delta-WC by PET-OMat-S (machine-learned potential) → V/N 11 Å³ per atom [experiment: volume 10.32 Å³/atom (diffraction)]